Compound	Space group	System	Method	Remark	Result	experimental value
CuNiTi2O6	R3	-	PET-OMat-S (machine-learned potential)	without LO-TO splitting	ω_max(Γ) 651 cm⁻¹	-
Hf3TiSe8	-	sheet	HSE06	-	calculated energy band gap 0.94 eV	-
PtNbS2Se2	C2/m, No. 12	-	rVV10	-	V/N 22.1 Å^3/atom	-
WHfO4	Cmmm	-	PBE	-	length of lattice vector a 6.824 angstrom; length of lattice vector b 6.998 angstrom; c lattice constant 3.066 angstrom; D_calc 9.670 g/cm3; ⟨d_NN⟩ 2.045 angstrom; d_min(W–first shell) 2.018 angstrom	-
rock-salt barium selenide	-	-	PBEsol	without LO-TO splitting	ω_max(Γ) 107 cm⁻¹	highest zone-centre phonon 100 cm⁻¹ (infrared reflection TO mode)
wurtzite gallium nitride	P6_3mc, No. 186	-1% biaxial strain in the (0001) plane	GW (G0W0@PBE)	-	calculated energy band gap 3.20 eV	unstrained GaN (hexagonal, P63mc): band gap 3.4 eV
NaCl-type tin monosulfide	-	-	AM05	-	compression modulus 60 GPa	SnS (Pnma): bulk modulus 36.6 GPa (synchrotron powder XRD under pressure)
tetragonal barium titanate	-	+2.4% biaxial strain in the (100) plane	rigid-ion Morse (force field)	doubtful	V/N 13.1 Å^3/atom	unstrained BaTiO3 (P4mm): volume 12.85 Å³/atom (diffraction)